Calculated properties

| compound | space group | system | experiment | method | remark | result |
|---|---|---|---|---|---|---|
| ordered Mg0.5Zn0.5O | Pmn21 | (100) surface, 9.8 Å thin film | - | PBE | doubtful: it includes the strain energy of another functional's geometry | surface energy γ 1.14 J/m2 |
| SnSiGe2 | P3m1 | - | - | LDA | - | density of states within about 0.2 eV of the Fermi energy 0.063 states/eV per atom |
| silicon(IV) oxide | P213 | neutral V_Si defect (site 1 of 2), 24-atom supercell, Si-rich conditions | - | r2SCAN+rVV10 | doubtful: it includes the strain energy of another functional's geometry | energy of formation 16.86 eV |
| ordered Ta0.75Nb0.25W | Pmmm | - | - | LDA | - | E_form -0.09 eV per atom |
| cubic aluminum trifluoride | - | Zn_Al defect, x_Zn = 25% | - | PBE+U | - | total magnetic moment per cell 1 μB; maximum local spin moment 0.088 μB |
| ordered Ge0.5Si0.5O2 | P21/c | (001) surface, 7.1 Å thin film | - | vdW-DF-cx | - | CBM depth below vacuum 4.22 eV |
| antimony arsenide | R3m | (11-20) surface, 10.1 Å thin film | - | AM05 | - | CBM depth below vacuum 4.36 eV |
| LiNbO3-type MgTiO3 | R3c | - | MgTiO3 (R-3): Debye temperature = 687 K (from elastic constants, from the density and sound velocities measured by Liebermann) | PBEsol | - | elastic Debye temperature θD 712.7 K |
| cadmium diarsenide | I4122 | neutral V_Cd defect, 24-site supercell | undoped CdAs2 (I4122): band gap = 1.0 eV (approximate value, crystalline) | PBEsol | - | calculated largest eigenvalue gap in the neighborhood of the Fermi level 0.353 eV; calculated ε(lowest unoccupied) − ε(highest occupied) 0.000 eV |
| LiCd | Fd-3m | - | - | PBE+D3(BJ) | - | density of states within about 0.2 eV of the Fermi energy 0.307 states/eV per atom; mean carrier speed at the Fermi energy 10.79 10⁵ m/s |
| Al4B4N7As | Pm | C_N defect (site 2 of 7), x_C = 14.3% | - | r2SCAN | - | density of states within about 0.4 eV of the Fermi energy 0.029 states/eV per atom |
| MoNiSi | F-43m | - | - | PBEsol | - | E_form -0.01 eV per atom |